DFT-LDA run on Ga5P2As2Sb [I-4m2] finished: hole effective mass (harmonic mean over directions) = 0.077 m0
HSE06+D3(BJ) run on Sn3Pt2S8Se2 [P3m1], -0.5% uniaxial strain along [11-20] finished: atomic volume = 20.5 Å^3/atom
DFT-LDA run on In3Te4 [R-3m, No. 166], +1.5% [1-100] uniaxial strain, lateral dimensions fixed finished: average DOS within approximately ±0.2 eV of the Fermi level = 0.244 states/eV per atom, energy relative to the unstrained structure = 1.638 meV atom⁻¹, axial stress under uniaxial loading (tensile positive) = 1.163 GPa
vdW-DF-cx run on CoAl2 [P-62m, No. 189] finished: average DOS within approximately ±0.2 eV of the Fermi level = 0.372 states/eV per atom
DFT (PBEsol) run on SrAlGaB2O7 [R3, No. 146], +3% (0001) biaxial strain finished: computed energy band gap = 4.17 eV
hybrid DFT (HSE06) run on MoCr7 [I4/mmm, No. 139], +1% (001) biaxial strain (remark: without LO-TO splitting) finished: highest phonon wavenumber at q = 0 (without LO–TO splitting) = 363 cm-1
DFT (r2SCAN) run on tellurium [R-3, No. 148], P = 1.5 GPa finished: atomic volume = 33.8 Å^3/atom [experiment: Te (P3121) at ambient pressure: volume = 34.00 Å³/atom (diffraction)]
DFT (PBEsol) run on Li2InAlS2Se2 [C2, No. 5] (remark: without LO-TO splitting) finished: highest phonon wavenumber at q = 0 (without LO–TO splitting) = 424 cm-1